Simulation summary

Formula; Space group; Functional; Volume per atom [Å³/atom]; observed
La5Nb2O12; C2/m; DFT-PBEsol; 15.2; -
MoCoNiSi3; Pm; DFT-PBEsol; 13.4; -
Nb3CrC4; Pm-3m; BEEF-vdW; 10.8; -
AlIn3O6; Cm; DFT-PBEsol; 12.2; -
Sb4CuNiC2S4; Cm; DFT-PBEsol; 18.3; -
Hf2TlC MAX phase; -; DFT-PBEsol; 17.4; -
Zr3TaAl2C2; Cm; DFT-r2SCAN; 16.5; -
fluorite-type NiSi2; -; DFT-PBEsol; 13.0; volume 13.17 Å³/atom (diffraction)
Mg3Y3CuGe2; P-62m; r2SCAN+D3(BJ); 21.1; -
Ga7Al3; C2/m; DFT-PBEsol; 17.1; -
TiCoAl; P63/mmc; DFT-PBEsol; 13.3; -
IrBiSb; P21/c; PET-OMat-S (machine-learned potential); 24.2; -
Pd2Pt7AuAg; Cm; EAM (force field); 15.1; -
Ga2O3; Pbcn; r2SCAN+D3(BJ)-ATM; 9.3; Ga2O3 (C2/m): volume 10.44 Å³/atom (273 K, diffraction)
BaTiAsPO8; P3; SevenNet-l3i5 (machine-learned potential); 14.6; -
LaCo2; P6/mmm; DFT-PBEsol; 18.3; -